Calculated properties

| crystal | space group | case | method | cell volume per atom [A^3/atom] | measured |
|---|---|---|---|---|---|
| Ga2 Ge1 Te1 | #122 | - | r2SCAN+rVV10 | 26 | - |
| Mg1 Pt2 Sc3 | #227 | - | r²SCAN | 19 | - |
| Hf1 Mn3 | #156 | no spin | r²SCAN | 13 | - |
| VSb2 | I4/mcm | - | r²SCAN | 21 | volume 20.18 Å³/atom (293 K, diffraction) |